Measurements on SrF2 (Fm-3m) find an ionisation energy of 10.96 eV (printed as work function, Fermi energy plus half the gap). The (111) surface of cubic SrF2 [Fm-3m] (16.6 Å film) was studied in WC, where its ionization potential (IP) equals 7.72 eV.
Within LAK, a free-standing 2D crystal of GeBiSbTe4 [R3m] (2 layers) (remark: doubtful) is found to have an ionization potential (IP) of 5.11 eV.
SnGeSeTe(11-20) surface [R3m] (6.3 Å film) was studied in rev-vdW-DF2, where its ionization potential (IP) equals 4.74 eV.
Within r2SCAN, a sheet of Cr2Cl3Br3 (remark: doubtful) is found to have an ionization potential (IP) of 7.00 eV.
A (010) thin film of AlGaInAs3 (about 10 Å thick ({100} on the underlying tetragonal axes), with Sb for the outermost As) was studied in PBE, where its ionization potential (IP) equals 4.36 eV.
Within PBE+D3, a free-standing 2D crystal of InS [P63/mmc] (1 layer) is found to have an ionization potential (IP) of 6.53 eV.
In the lab, the (110) surface of GaAs (F-43m) shows an ionisation energy of 5.48 eV (single crystal, (110) face, 1x1 surface). The (110) surface of zinc-blende GaAs [F-43m] (16.3 Å film) was studied in HSE06@PBE, where its ionization potential (IP) equals 5.25 eV.
Within HSE06@PBE, LuLaO3(11-20) surface [P3m1] (5.6 Å film) is found to have an ionization potential (IP) of 5.43 eV.
Al2InAs3(010) surface [Imm2] (6.2 Å film) was studied in SCAN, where its ionization potential (IP) equals 5.39 eV.
Within rSCAN, the (11-20) surface of AlBN2 [R3m] (5.7 Å film) is found to have an ionization potential (IP) of 5.57 eV.
Within HSE06@PBE, a free-standing 2D crystal of ordered W0.5Mo0.5Te2 [Pmmn] (2 layers) is found to have an ionization potential (IP) of 4.83 eV.
The (100) surface of Al5P4As [Imm2] (3.9 Å film) was studied in PBEsol, where its ionization potential (IP) equals 5.97 eV.
The (010) surface of GaAl4P4As [Cm] (5.9 Å film) was studied in PBE, where its ionization potential (IP) equals 5.51 eV.
Within SCAN, MgGeAs2(010) surface [Pna21] (12.6 Å film) is found to have an ionization potential (IP) of 5.42 eV.
Within HSE03, a free-standing 2D crystal of BiSbTe3 is found to have an ionization potential (IP) of 5.53 eV.
ZnGeN2(11-20) surface [R3m] (4.8 Å film) was studied in LDA, where its ionization potential (IP) equals 5.92 eV.
In the lab, GaP (F-43m) shows an ionisation energy of 5.83 eV (photothreshold). Within revPBE+D3, wurtzite GaP(10-10) surface (10.1 Å film) is found to have an ionization potential (IP) of 5.16 eV.
A free-standing 2D crystal of ordered As2Se1.5S1.5 was studied in PBE (remark: doubtful), where its ionization potential (IP) equals 5.62 eV.
ZrCs2I6(111) surface [Fm-3m] (20.0 Å film) was studied in SCAN, where its ionization potential (IP) equals 5.80 eV.
InZnScO4(11-20) surface [R3m] (8.6 Å film) was studied in PBEsol, where its ionization potential (IP) equals 5.44 eV.
The (100) surface of Zr4CAs4 [I4/mmm] (4.6 Å film) was studied in PBE, where its ionization potential (IP) equals 4.34 eV.
Measurements on SnO2 (rutile, P42/mnm) find an ionisation energy of 8.5 eV. α-PbO2-type SnO2(100) surface [Pbcn] (4.8 Å film) was studied in PW91, where its ionization potential (IP) equals 7.73 eV.
The (010) surface of ZnCd2Hg3S3Te3 [Cm] (6.5 Å film) was studied in r2SCAN+rVV10, where its ionization potential (IP) equals 5.58 eV.
α-GeTe(11-20) surface [R3m] (10.6 Å film) was studied in LDA, where its ionization potential (IP) equals 4.98 eV.
Within HSE06@PBE, a free-standing 2D crystal of CdCl2 [R-3m] (1 layer) is found to have an ionization potential (IP) of 8.93 eV.
Within r2SCAN, Ga2CO(11-20) surface [P3m1] (6.7 Å film) is found to have an ionization potential (IP) of 5.33 eV.
Experiment gives the (111) surface of Cu2O (Pn-3m) an ionisation energy of 5.78 eV ((111) face, 90 K, 6 eV laser photoemission). Within PBE, the (111) surface of Cu2O [Pn-3m] (10.0 Å film) is found to have an ionization potential (IP) of 4.85 eV.
Within HSE06, the (11-20) surface of Cd2AsCl [R3m] (8.8 Å film) is found to have an ionization potential (IP) of 5.57 eV.
PbFCl-type ZrOS(100) surface (9.0 Å film) was studied in LDA, where its ionization potential (IP) equals 6.24 eV.
monoclinic ZrLi2O3(010) surface (9.1 Å film) was studied in r2SCAN, where its ionization potential (IP) equals 5.69 eV.
Within HSE06@PBE, a free-standing 2D crystal of Ga2InSe3 [Cm] (2 layers) (remark: doubtful) is found to have an ionization potential (IP) of 5.81 eV.
When SiO2 (amorphous) is measured, the ionisation energy is 9.4 eV. A (0001) slab of low quartz (SiO2) (7.3 Å film) was studied in HSE06@PBE, where its ionization potential (IP) equals 9.87 eV.